Calculated properties

* FeB-type TiSi [Pnma], In substituting for Si, 1 in 16: r2SCAN (remark: doubtful: it includes the strain energy of another functional's geometry) substitution energy E_sub 2.23 eV
* hexagonal Fe6NbGe6 [#191], (10-11) surface, 7.7 Å thick: PBE surface formation energy 1.37 J/m2
* orthorhombic Ni2Pd3PtSi3 [#38], (010) surface, 5.3 Å thick: PBE density of states within about 0.2 eV of the Fermi energy 0.349 states/eV per atom
* RuNiGe2 [Pmn21]: PBE bulk modulus B 162 GPa
* trigonal Ga3SbAs2 [#156], lead dopant on a gallium site (Pb_{Ga}) (next to 3 As and 1 Sb), 8.33% Pb doping: PBE unit-cell edge length a 4.246 Å, lattice constant c 10.34 Å, average distance from the dopant site to its 4 nearest neighbors 2.814 Å, lattice volume change on a per-atom basis 3.636 %
* monoclinic InCu2LaO4 [#12], (010) surface, 7.3 Å thick: PBE surface formation energy 0.54 J/m2
* HfWN2O2 [C2/m]: PBEsol theoretical band gap 1.11 eV
* Hf3Zr3N4O6 [Cm], V substituting for Hf (site 3 of 3), 11.1% V: PBE total spin moment per cell 1 Bohr magnetons, maximum atom-resolved spin moment 0.790 Bohr magnetons
* rhombohedral AlInPAs [#160], (11-20) surface, 4.1 Å thick: PBEsol theoretical band gap 1.86 eV
* cubic AlZnPdSc [#216], (110) surface, 6.8 Å thick: LDA density of states within about 0.2 eV of the Fermi energy 0.641 states/eV per atom
* BaSnS2, (010) film, about 12 Å thick: PBEsol EA 2.05 eV
* monoclinic Mo5W [#10], (100) surface, 5.4 Å thick: PBEsol WF 4.06 eV
* 3R-niobium diselenide, atomically thin sheet, 1-layer-thick film: LDA WF 5.89 eV; vs experimental value: NbSe2 (P63/mmc): work function 5.9 eV
* orthorhombic ordered Zr0.25Ti0.75 [#44]: PBE mean bond length at the Ti site for 12-fold coordination 2.988 Å
* 1T-lithium titanium disulfide, (10-10) surface, 11.7 Å thick: PBEsol density of states within about 0.2 eV of the Fermi energy 0.366 states/eV per atom
* orthorhombic AlCu2Co2 [#44]: PBEsol magnetic moment per atom 0.52 Bohr magnetons per atom
* monoclinic ZrO2 [P21/c], (010) surface, 10.5 Å film: optB88-vdW EA 2.17 eV; vs experimental value: ZrO2 (phase not stated): electron affinity 2.5 eV
* tetragonal cobalt(II,III) oxide (Co3O4) [#141], neutral vacancy on the oxygen sublattice (V_{O}), 28 atoms per supercell: PBE (remark: doubtful: the cells may be in different spin or electronic states, so their differences needn't come from the stated change) avg. 1NN radial relaxation around the defect (+ outward, − inward) -0.088 Å, displacement d_max of the most displaced host atom 0.156 Å
* monoclinic ordered WSe1.5Te0.5 [#12], atomically thin sheet, 1-layer-thick film: LAK average electron effective mass 0.40 mₑ
* InGaAlAs3 [P3m1], (11-20) surface, 6.2 Å film: HSE06 theoretical band gap 1.03 eV
* RuHf, (110) thin film, roughly 9 Å in thickness, outermost Hf sites occupied by Ti: PBE+SOC WF 4.04 eV
* tetragonal indium bismuthide (InBi) [#129], (100) surface, 9.9 Å thick: PBE surface formation energy 0.37 J/m2
* trigonal Nb2CN [#156], tantalum dopant on a niobium site (Ta_{Nb}) (site 1 of 6), 5.56% Ta doping: PBE density of states within about 0.4 eV of the Fermi energy 0.401 states/eV per atom
* monoclinic Bi2Sb2S3Te3 [#8], atomically thin sheet, number of layers: 2: PBE+D3(BJ) (remark: doubtful) ionization potential 5.81 eV
* monoclinic VTiSi4 [#13], (001) surface, 6.1 Å thick: PBE surface formation energy 2.30 J/m2
* hexagonal ordered Zr0.5Ti0.5As [#187], tin dopant on an arsenic site (Sn_{As}) (next to 6 Zr), 1-in-16 replacement: WC (remark: doubtful: it includes the strain energy of another functional's geometry) substitution energy E_sub 1.82 eV
* triclinic ZnMg3Cd2O6 [#1]: r2SCAN density 4.796 g/cc, average nearest-neighbor distance 1.997 Å, unit-cell edge length a 5.826 Å, lattice constant b 5.830 Å, lattice constant c 6.354 Å, mean bond length at the Zn site for 4-fold coordination 2.019 Å
* rhombohedral TaZrC2 [#166], (10-10) surface, 5.6 Å thick: PET-OMat-S (machine-learned potential) surface formation energy 3.22 J/m2
* trigonal Al2CaSi2 [#164], (11-20) surface, 6.2 Å thick: r2SCAN (remark: doubtful: it includes the strain energy of another functional's geometry) surface formation energy 1.04 J/m2
* monoclinic PtSnS4 [#12], atomically thin sheet, 1-layer-thick film: LDA EA 4.97 eV
* nickel monoaluminide (NiAl), (110) thin film, roughly 8 Å in thickness, outermost Al sites occupied by Ti: PBE WF 4.15 eV
* orthorhombic In3P2Sb [#21]: r2SCAN formation energy from the elements -0.28 eV/atom